compound & space group & case & functional & remark & theoretical energy gap [eV] & measured \\
\hline
Cu4TiS4 & I-42m & -1.5% biaxial strain in the (001) plane & PBE & - & 1.4 & - \\
Pb$_3$Hf$_2$SnO$_9$ & P4/mmm, No. 123 & at 3 GPa & HSE06 & - & 3.6 & - \\
TiCo6Ge6 & P6/mmm & - & r²SCAN & - & 0.0 & - \\
SnPtS$_2$Se$_2$ & - & sheet, +1.6% biaxial strain in its plane & PW91 & - & 1.0 & - \\
LaIn$_2$N$_3$ & P-3m1, No. 164 & - & HSE06 & - & 1.3 & - \\
Sn2S3Se & P21/m & - & PBE0@PBE & - & 2.2 & - \\
bismuth oxyselenide (Bi$_2$O$_2$Se) & I4/mmm, No. 139 & +1.5% uniaxial strain along [001] & GW (G₀W₀@PBE) & - & 1.1 & - \\
TiO2 & P42/nmc & on the lattice of HfO2 & r2SCANh & - & 3.0 & unstrained TiO2 (anatase, I41/amd): band gap 3.2 eV (bulk) \\
FeCoPt & I4mm, No. 107 & - & PBEsol & - & 0.0 & - \\
LuTaO4 & P2/c & - & HSE03 & - & 5.7 & - \\
NbW$_2$CN$_2$ & Cm, No. 8 & - & rev-vdW-DF2 & - & 0.0 & - \\
AgZr2 & Cmcm & - & LDA & - & 0.0 & - \\
MgZn$_3$O$_4$ & Pmm2, No. 25 & +1.6% uniaxial strain along [100] & HSE06 & - & 2.9 & MgZn3O4 (alloy, P63mc): band gap 3.83 eV (film, optical absorption) \\
SnSi2Ge3 & P3m1 & -2.4% biaxial strain in the (11-20) plane & HSE06 & doubtful: the k-points may have missed a band edge, or a crossing of bands & 0.3 & - \\
PdAu$_2$In$_3$ & Cmmm, No. 65 & - & r²SCAN & - & 0.0 & - \\
germanium(II) selenide (GeSe) & - & sheet, +3.2% biaxial strain in its plane & HSE06@PBE & - & 1.6 & - \\